DFT results

Crystal  Symmetry  Case  Theory  Remark  Result  experimental value
ZnCd2MgO4  No. 156  -4.5% (0001) biaxial strain, out-of-plane dimension fixed  PBEsol  -  average distance from each atom to its closest neighbor 1.987 Å; minimum first-shell distance around O 1.892 Å; maximum first-shell O–neighbour separation r_max 2.135 Å  -
cristobalite SiO2  No. 92  -  PBE  -  V/N 15.4 Å^3/atom  volume 14.11 Å³/atom (10 K, diffraction)
ThO2  No. 225  +2% (001) biaxial strain, out-of-plane dimension fixed  PBEsol  doubtful  hole conductivity effective mass (directional harmonic mean) 1.252 mₑ  -
H2FeO2  -  nanosheet, under an in-plane biaxial strain of +1%  HSE06  -  largest on-site spin moment 3.517 μ_B  -
Pb3S2Te  No. 65  -  RPBE  doubtful: it includes the strain energy of another functional's geometry  E − E(I4/mmm ordering) 5.749 meV per atom  -
Al3Ga  No. 12  under biaxial strain of +1.5% in the (001) plane  PET-OMAD-S (machine-learned potential)  -  V/N 16.6 Å^3/atom  -
CaSe2  No. 139  [001] axis strained by +3%, remaining dimensions unchanged  PET-MAD-S 1.6+D3(BJ) (machine-learned potential)  -  softest optical mode frequency at q = 0 (negative if unstable) 33.28 1/cm  -
AlGaO3  No. 161  under biaxial strain of -2% in the (0001) plane  PET-OMat-S (machine-learned potential)  -  energy difference ΔE with respect to the unstrained lattice 11.58 meV per atom; half-trace of the in-plane stress tensor (compression negative) -10.19 GPa  -
Ru2GeSi  No. 4  -0.75% [010] uniaxial strain  HSE06  doubtful: the step to a band edge, which was taken from another method's bands, may not hold here  calculated E_gap 0.60 eV  unstrained RuSi0.5Ge0.5 (alloy, P213): band gap 0.2 eV (electrical transport)
Mo2SiGe3  No. 6  pressurized to 5 GPa  PBEsol  -  near-Fermi-level density of states (DOS, window half-width ≈ 0.4 eV) 0.129 states/eV per atom  -
GaInN2  No. 156  under biaxial strain of +4.5% in the (0001) plane  GLLB-SC  -  calculated E_gap 0.87 eV  In0.5Ga0.5N (alloy, wurtzite, P63mc): band gap 1.75 eV (film, 295 K, optical absorption)
Pt4GeSi3  No. 6  [010] axis strained by +1%, remaining dimensions unchanged  PET-MAD-S 1.6 (machine-learned potential)  -  energy difference ΔE with respect to the unstrained lattice 0.981 meV per atom; σ (uniaxial, tension positive) 1.986 GPa  -
VZrC2  No. 123  -  PET-OMat-S (machine-learned potential)  -  elastic stiffness coefficient c44 152.0 GPa; Poisson's ratio ν_H in the Hill approximation 0.219; polycrystalline longitudinal sound velocity 8.569 km/s; v_t (polycrystal) 5.138 km/s; Debye temperature from elastic constants 758.3 K  -
NiNa2O2  No. 71  +3% [100] uniaxial strain  PET-MAD-S 1.6 (machine-learned potential)  -  V/N 12.4 Å^3/atom  unstrained NiNa2O2 (Cmc21): volume 11.84 Å³/atom (diffraction)
sulvanite-type TaCu3Se4  -  +0.8% [111] uniaxial strain  PBEsol  -  ε(0) 7.7  -
GaAlNP  P3m1  -3% biaxial strain in the (10-10) plane  r2SCAN+rVV10  -  V/N 14.9 Å^3/atom  -
NiRb2F6  No. 225  -  r²SCAN  -  m_e* 3.40 mₑ  -
Pt2AlAuF12  No. 2  -  r²SCAN  -  V/N 13.1 Å^3/atom  -
ZnMg3Cd4Te8  No. 119  pressurized to 1.5 GPa  PBEsol  -  a 9.000 Å; unit cell dimension c 12.62 Å; density 5.227 g/cc; average distance from each atom to its closest neighbor 2.713 Å; minimum first-shell distance around Zn 2.636 Å; maximum first-shell Zn–neighbour separation r_max 2.636 Å  -
Mo2S3Se  No. 156  [1-100] axis strained by +3%, remaining dimensions unchanged  HSEsol  doubtful: it includes the strain energy of another functional's geometry  energy difference ΔE with respect to the unstrained lattice 17.09 meV per atom  -
Mo2SSe3  P3m1  -  r2SCAN+D3(BJ)  -  hole conductivity effective mass (directional harmonic mean) 0.874 mₑ  -
Zn2AuPd4Sc  No. 166  -  r²SCAN  doubtful: it includes the strain energy of another functional's geometry  formation enthalpy -0.60 eV/atom  -
TaBiFeKO6  No. 99  -  PBE  -  density 5.883 g/cc; average distance from each atom to its closest neighbor 2.079 Å; a 3.851 Å; unit cell dimension c 11.05 Å; mean distance d_avg of the 12 nearest atoms from the Fe site 2.847 Å  -
PbAsO3  No. 225  pressurized to 2 GPa  PBEsol  -  softest optical mode frequency at q = 0 (negative if unstable) -142.4 1/cm  -